formula & space group & case & method & volume [Å³/atom] & experiment \\
\hline
Ba3SrNb2O9 & P63/mmc & +2% biaxial strain in the (0001) plane & DFT-r2SCAN & 17 & unstrained Ba3SrNb2O9 (P63/mmc): volume 16.33 Å³/atom (diffraction) \\
Ag2MnGaSe4 & Fmm2 & - & SevenNet-0 (machine-learned potential) & 26 & - \\
alpha-Mg2C3 & - & P = 12 GPa & r²SCAN+rVV10 & 11 & - \\
Lu2IrCo & P4/mmm & P = 10 GPa & DFT-PBEsol & 16 & - \\
Sc7Ni2Te2 & Imm2 & uniaxial strain ε = +1.5% along [100] & SevenNet-l3i5 (machine-learned potential) & 22 & - \\
BaPbNCl & Pmm2 & at 3 GPa & DFT-HSE06 & 25 & - \\
FeCo7 & Fm-3m & - & WC & 11 & - \\
HfZrIr2Co2In2 & P-4m2 & - & SevenNet-0 (machine-learned potential) & 17 & - \\
C6H11AuCl2S3 & P2_12_12_1 & uniaxial strain ε = -1% along [001] & rVV10 & 12 & unstrained C6H11AuCl2S3 (P212121): volume 12.50 Å³/atom (173 K, diffraction) \\
AgNaZnSiTe4 & I-4 & - & DFT-HSE06 & 32 & - \\
Cd2GeSe4 & Ama2 & - & MACE-MPA-0 (machine-learned potential) & 29 & - \\
Ag3YGa2Se6 & I-4 & - & DFT-HSE06 & 27 & - \\